PBEsol+D3(BJ) run on CsKSF6 in P312 finished: conduction-band effective mass = 2.20 m0
SCAN run on Sc2Si4O11 in P-1 finished: conduction-band effective mass = 1.53 m0
DFT-r2SCAN run on Pb2ZrSnO6 in P4mm finished: conduction-band effective mass = 0.36 m0
DFT (LDA) run on Mg4Zn3O7 in R-3m, at 4 GPa finished: conduction-band effective mass = 0.32 m0
rMS-RPBEl run on C22H12S2 in P2_1, pressure: 4 GPa finished: conduction-band effective mass = 1.65 m0
OFR2 run on sphalerite-type CdSe, +1.5% uniaxial strain parallel to [111] finished: conduction-band effective mass = 0.07 m0; vs lab value: CdSe (F-43m): electron mass 0.119 m_e (film, doped, 10.5 nm, 4.2 K, cyclotron resonance)
HSE06+D3(BJ) run on RuO4 in C2/c, (100) plane strained biaxially by -1% finished: conduction-band effective mass = 2.16 m0
GLLB-SC run on Pb2Cd2SSe3 in Cm, at 1.5 GPa (remark: doubtful) finished: conduction-band effective mass = 0.22 m0
DFT-r2SCAN run on LaYO3 in P-6m2, biaxially strained by +1.6% in the (0001) plane, cell otherwise fixed finished: conduction-band effective mass = 0.56 m0
PBEsol+D3(BJ) run on MgB2O4 in I4/m finished: conduction-band effective mass = 0.60 m0
rMS-RPBEl run on Cs2Sr2PAs in P4mm finished: conduction-band effective mass = 0.27 m0
GLLB-SC run on Br3F in Cmc21, at 2 GPa finished: conduction-band effective mass = 0.68 m0